Calculated properties

MACE-MPA-0 (machine-learned potential) run on orthorhombic Ru2LaNaO6 [Amm2], +2% isotropic strain within the (001) plane finished: V/N = 12 Å³ per atom
LDA run on monoclinic ordered WS0.75Se1.25 [Cm], +3% [010] uniaxial strain, lateral dimensions fixed finished: theoretical band gap = 0.8 eV
HSE06@PBE run on α-Si3N4 finished: theoretical band gap = 6.1 eV [expt.: optical gap = 5.6 eV (powder, diffuse reflectance edge)]
GW (G0W0 from PBE) run on tetragonal HfO2 finished: theoretical band gap = 6.3 eV [expt.: HfO2 (phase not stated): band gap = 5.8 eV (approximate value)]
r²SCAN run on trigonal ordered Cs0.5Rb0.5I [P-3m1] finished: V/N = 55 Å³ per atom
GGA-PBEsol run on cubic Sn3Na [Pm-3m] finished: speed of sound (longitudinal, polycrystalline) = 3.161 km s⁻¹, transverse acoustic velocity vT in polycrystalline form = 1.448 km s⁻¹, Debye temperature from elastic constants = 164.8 K
GGA-PBE run on monoclinic AuLiSe2 [C2/c] finished: V/N = 22 Å³ per atom
revPBE+D3(BJ) run on Al3NPSb [P3m1] finished: V/N = 18 Å³ per atom
WC run on spinel Co3S4 finished: electronic DOS in a window of about ±0.4 eV centered on the Fermi energy = 0.625 states/eV per atom
WC run on hexagonal ordered BiIn0.5Ga0.5O3 [P-6m2], at 6 GPa finished: V/N = 14 Å³ per atom
rev-vdW-DF2 run on rhombohedral LiPO3 [R3m] finished: me* = 0.71 m_0
GGA-PBEsol run on AlB2-type WB2 finished: V/N = 9 Å³ per atom [expt.: volume = 8.03 Å³/atom (diffraction)]
GGA-PBEsol run on orthorhombic Cu6Ni2Pt3Co [Pmm2], +1.2% isotropic strain within the (100) plane finished: cell length a = 2.600 Å, lattice parameter b = 12.87 Å, cell length c = 4.436 Å, mass density = 12.79 g/cm³, mean nearest-neighbor separation = 2.558 Å, minimum first-shell coordination distance d_min of Ni = 2.567 Å
r²SCAN+D3(BJ) run on monoclinic Hg3Pd7Ba2O14 [C2/m], +2.4% [001] uniaxial strain, lateral dimensions fixed finished: electronic DOS in a window of about ±0.4 eV centered on the Fermi energy = 0.162 states/eV per atom
optB88-vdW run on rhombohedral HfTi3CN3 [R3m], -1% isotropic strain within the (0001) plane finished: electronic DOS in a window of about ±0.2 eV centered on the Fermi energy = 0.356 states/eV per atom, strain energy = 3.729 meV atom⁻¹, mean in-plane normal stress in the tension-positive convention = -5.704 GPa
PET-MAD-S 1.6 (machine-learned potential) run on hexagonal Bi2In2LuAs [P-6m2] finished: V/N = 36 Å³ per atom
r²SCAN run on BaSrTi2O6 [Amm2] finished: theoretical direct band gap = 2.833 eV [expt.: BaSrTi2O6 (alloy, Pm-3m): smallest direct gap = 3.96 eV (film, optical transmittance)]
MACE-MPA-0 (machine-learned potential) run on Ni2GaAl [P4/mmm] finished: V/N = 12 Å³ per atom
PBE+D3(BJ) run on hexagonal Cu2AsCl [P-6m2], at 2 GPa finished: volume change = -4.675 %
PBE+D3(BJ) run on CuAu-ordered In0.5Ga0.5P, uniaxial strain ε = +1.5% along [110] finished: theoretical direct band gap = 0.908 eV [expt.: unstrained In0.5Ga0.5P (alloy, F-43m): band gap = 1.9 eV (298 K, direct, random alloy (disordered Ga/In))]
GGA-PBEsol run on K2Na2OI2 [I4/mmm] finished: cell length a = 5.212 Å, cell length c = 15.51 Å, mass density = 3.105 g/cm³, mean nearest-neighbor separation = 2.584 Å, minimum first-shell coordination distance d_min of Na = 2.228 Å, d_max from Na to its first coordination shell = 2.228 Å
r²SCAN run on MoS2, freestanding sheet finished: direction-averaged hole mass mh (harmonic mean) = 2.621 m_0
GGA-PBEsol run on rhombohedral ordered Cd0.5Hg0.5S0.5Se0.5 [R3m], uniaxial strain ε = -1% along [0001] (remark: without LO-TO splitting) finished: top zone-centre optical mode = 260 1/cm
HSE06+D3(BJ) run on TiSiO4 [R3m] finished: theoretical band gap = 5.3 eV
MS2 run on MoTaSe4, freestanding sheet finished: theoretical band gap = 0.0 eV
GGA-PBE run on ordered Hf0.5Zr0.5PBr, freestanding sheet, at the lattice parameters of HfZrP2Cl2 (remark: doubtful) finished: E_vac − E_CBM = 4.5 eV
PET-OMAD-S (machine-learned potential) run on Zn2SSe [P63mc] finished: ΔHf = -0.7 eV/atom
SevenNet-l3i5 (machine-learned potential) run on Ti7NiSi8 [Pm] finished: lowest zone-center optical phonon frequency (negative if imaginary) = 103.6 1/cm
GGA-PBE run on monoclinic ordered Sn0.5Si0.5O2 [C2] finished: V/N = 19 Å³ per atom
LDA run on CdHgSe2 [P-4m2] finished: V/N = 27 Å³ per atom
HSEsol run on tetragonal Pb3MgO4 [I4mm], +1.5% isotropic strain within the (001) plane finished: theoretical band gap = 3.0 eV
LDA run on CdSnS2 [P4mm] finished: V/N = 23 Å³ per atom